Calculated properties

Crystal & Space group & Method & Result & lab value \\
\hline
monoclinic Ba(OH)$_{2}$·H$_{2}$O & Pm & GGA-PBEsol & mean linear thermal expansion at 300 K in the full quasi-harmonic approximation by PBEsol 30.7 10⁻⁶/K; share of the other modes' expansion at 300 K that stiffening modes cancel, by PBEsol 6 % & - \\
rhombohedral ordered NaTa$_{0.5}$Nb$_{0.5}$O$_{3}$ & R3 & GGA-PBEsol & mean linear thermal expansion at 300 K in the full quasi-harmonic approximation by PBEsol 16.7 10⁻⁶/K; share of the other modes' expansion at 300 K that stiffening modes cancel, by PBEsol 0.0 % & - \\
zircon-type ScPO4 & I41/amd & PBEsol, fully quasi-harmonic & mean linear thermal expansion at 300 K in the full quasi-harmonic approximation by PBEsol 5.6 10⁻⁶/K & linear thermal expansion coefficient 5.5 10⁻⁶/K (zircon, 293 to 1473 K, average over axes, high-temperature XRD) \\
monoclinic Li$_{2}$Ag$_{4}$O$_{3}$ & C2/m & PBEsol, fully quasi-harmonic & mean linear thermal expansion at 300 K in the full quasi-harmonic approximation by PBEsol 19.0 10⁻⁶/K & - \\
hexagonal Be$_{2}$TcN$_{3}$ & P6$_{3}$/mmc & GGA-PBEsol & mean linear thermal expansion at 300 K in the full quasi-harmonic approximation by PBEsol 4.4 10⁻⁶/K; share of the other modes' expansion at 300 K that stiffening modes cancel, by PBEsol 0.0 % & - \\
monoclinic HfZrN$_{3}$ & C2/m & PBEsol, fully quasi-harmonic & mean linear thermal expansion at 300 K in the full quasi-harmonic approximation by PBEsol 7.6 10⁻⁶/K & - \\
orthorhombic CaAl$_{2}$ThO$_{6}$ & Pmn2$_{1}$ & GGA-PBEsol & mean linear thermal expansion at 300 K in the full quasi-harmonic approximation by PBEsol 7.7 10⁻⁶/K; share of the positive part of the expansion at 300 K that modes with a negative Grüneisen parameter cancel, by PBEsol 0.0 % & - \\
monoclinic BaIn$_{2}$O$_{4}$ & P2$_{1}$/m & PBEsol, fully quasi-harmonic & mean linear thermal expansion at 300 K in the full quasi-harmonic approximation by PBEsol 9.7 10⁻⁶/K & - \\
tetragonal LuPO$_{4}$ & I4$_{1}$/a & PBEsol, fully quasi-harmonic & mean linear thermal expansion at 300 K in the full quasi-harmonic approximation by PBEsol 7.7 10⁻⁶/K & LuPO4 (zircon, I41/amd): linear thermal expansion coefficient 6.44 10⁻⁶/K (298 to 1273 K, average over axes, high-temperature XRD) \\
cubic Cs$_{6}$HgBiF$_{2}$ & Fm$\bar{3}$m & PBEsol, fully quasi-harmonic & mean linear thermal expansion at 300 K in the full quasi-harmonic approximation by PBEsol 63.8 10⁻⁶/K & - \\
orthorhombic ZnP$_{2}$ & Pna2$_{1}$ & GGA-PBEsol & mean linear thermal expansion at 300 K in the full quasi-harmonic approximation by PBEsol 6.9 10⁻⁶/K; share of the positive part of the expansion at 300 K that modes with a negative Grüneisen parameter cancel, by PBEsol 2 % & - \\
trigonal Mg$_{13}$TlPb$_{5}$ & P3m1 & GGA-PBEsol & mean linear thermal expansion at 300 K in the full quasi-harmonic approximation by PBEsol 26.6 10⁻⁶/K; share of the other modes' expansion at 300 K that stiffening modes cancel, by PBEsol 0.0 % & - \\
Y2ZrO5 & P21/m & PBEsol, fully quasi-harmonic & mean linear thermal expansion at 300 K in the full quasi-harmonic approximation by PBEsol 9.2 10⁻⁶/K & - \\
chalcopyrite CaGeN$_{2}$ & - & GGA-PBEsol & mean linear thermal expansion at 300 K in the full quasi-harmonic approximation by PBEsol 7.4 10⁻⁶/K; share of the other modes' expansion at 300 K that stiffening modes cancel, by PBEsol 11 % & - \\
RhIrO4 & P21/c & GGA-PBEsol & mean linear thermal expansion at 300 K in the full quasi-harmonic approximation by PBEsol 3.9 10⁻⁶/K; share of the other modes' expansion at 300 K that stiffening modes cancel, by PBEsol 4 % & - \\
trigonal AgScTi$_{2}$Te$_{6}$ & P$\bar{3}$1m & PBEsol, fully quasi-harmonic & mean linear thermal expansion at 300 K in the full quasi-harmonic approximation by PBEsol 18.8 10⁻⁶/K & - \\
monoclinic KCu$_{6}$As$_{3}$ & Cm & PBEsol, fully quasi-harmonic & mean linear thermal expansion at 300 K in the full quasi-harmonic approximation by PBEsol 25.1 10⁻⁶/K & - \\
scheelite-type PbMoO$_{4}$ & - & GGA-PBEsol & mean linear thermal expansion at 300 K in the full quasi-harmonic approximation by PBEsol 20.4 10⁻⁶/K; share of the other modes' expansion at 300 K that stiffening modes cancel, by PBEsol 0.0 % & linear thermal expansion coefficient 18.7 10⁻⁶/K (powder, 298 to 1173 K, high-temperature X-ray diffraction) \\
tetragonal AgGaSiS$_{4}$ & I$\bar{4}$ & GGA-PBEsol & mean linear thermal expansion at 300 K in the full quasi-harmonic approximation by PBEsol 10.0 10⁻⁶/K; share of the other modes' expansion at 300 K that stiffening modes cancel, by PBEsol 1 % & - \\
tetragonal Th$_{2}$Ir$_{2}$In & P4/mbm & GGA-PBEsol & mean linear thermal expansion at 300 K in the full quasi-harmonic approximation by PBEsol 10.6 10⁻⁶/K; share of the other modes' expansion at 300 K that stiffening modes cancel, by PBEsol 1 % & - \\
cubic CoNiBe$_{2}$ & Fm$\bar{3}$m & PBEsol, fully quasi-harmonic & mean linear thermal expansion at 300 K in the full quasi-harmonic approximation by PBEsol 9.7 10⁻⁶/K & - \\
triclinic KGaTeO$_{5}$ & P$\bar{1}$ & PBEsol, fully quasi-harmonic & mean linear thermal expansion at 300 K in the full quasi-harmonic approximation by PBEsol 15.6 10⁻⁶/K & - \\
monoclinic SrAlSiN$_{3}$ & P2$_{1}$ & PBEsol, fully quasi-harmonic & mean linear thermal expansion at 300 K in the full quasi-harmonic approximation by PBEsol 3.8 10⁻⁶/K & - \\
trigonal Li$_{5}$Te$_{2}$Br & P3m1 & GGA-PBEsol & mean linear thermal expansion at 300 K in the full quasi-harmonic approximation by PBEsol 29.8 10⁻⁶/K; share of the other modes' expansion at 300 K that stiffening modes cancel, by PBEsol 4 % & - \\
triclinic Lu$_{3}$TaO$_{4}$N$_{2}$ & P1 & GGA-PBEsol & mean linear thermal expansion at 300 K in the full quasi-harmonic approximation by PBEsol 6.6 10⁻⁶/K; share of the positive part of the expansion at 300 K that modes with a negative Grüneisen parameter cancel, by PBEsol 0.0 % & - \\
cubic ordered CsMg$_{0.5}$Hg$_{0.5}$F$_{3}$ & Fm$\bar{3}$m & GGA-PBEsol & mean linear thermal expansion at 300 K in the full quasi-harmonic approximation by PBEsol 23.7 10⁻⁶/K; share of the positive part of the expansion at 300 K that modes with a negative Grüneisen parameter cancel, by PBEsol 0.0 % & - \\
orthorhombic TiNiSi & Pnma & GGA-PBEsol & mean linear thermal expansion at 300 K in the full quasi-harmonic approximation by PBEsol 8.6 10⁻⁶/K; share of the positive part of the expansion at 300 K that modes with a negative Grüneisen parameter cancel, by PBEsol 0.0 % & - \\
orthorhombic CuAlPN$_{3}$ & C222$_{1}$ & GGA-PBEsol & mean linear thermal expansion at 300 K in the full quasi-harmonic approximation by PBEsol 5.2 10⁻⁶/K; share of the other modes' expansion at 300 K that stiffening modes cancel, by PBEsol 0.0 % & - \\
quadruple perovskite LaCu$_{3}$Mn$_{4}$O$_{12}$ & - & GGA-PBEsol & mean linear thermal expansion at 300 K in the full quasi-harmonic approximation by PBEsol 10.0 10⁻⁶/K; share of the other modes' expansion at 300 K that stiffening modes cancel, by PBEsol 0.0 % & - \\
monoclinic ordered Rb$_{0.5}$Na$_{0.5}$BeF$_{3}$ & P2$_{1}$ & PBEsol, fully quasi-harmonic & mean linear thermal expansion at 300 K in the full quasi-harmonic approximation by PBEsol 31.7 10⁻⁶/K & - \\
rhombohedral Rb$_{2}$Lu$_{3}$AuO$_{6}$ & R$\bar{3}$m & PBEsol, fully quasi-harmonic & mean linear thermal expansion at 300 K in the full quasi-harmonic approximation by PBEsol 11.2 10⁻⁶/K & - \\
Ti5Mo5Ge2B4 & Cm & PBEsol, fully quasi-harmonic & mean linear thermal expansion at 300 K in the full quasi-harmonic approximation by PBEsol 6.1 10⁻⁶/K & - \\